Computed values

We ran r2SCAN on LiZn2InS4 (space group I-42m) (external pressure of 0.5 GPa) and found that its hole mass (harmonic mean over directions) is 0.490 m_e.

When InGa4AlN6 (space group P3m1) is calculated with PET-OMAD-S (machine-learned potential), the volume is 12 Å³ per atom.

We ran PBE on Pr2Co2Al (space group C2/c) and found that its volume is 20 Å³ per atom. Experiment gives Pr2Co2Al (C2/c) a volume of 20.27 Å³/atom (diffraction).

When a 2D sheet of BiSbS3 is calculated with PBEsol, the ionization potential is 6.0 eV.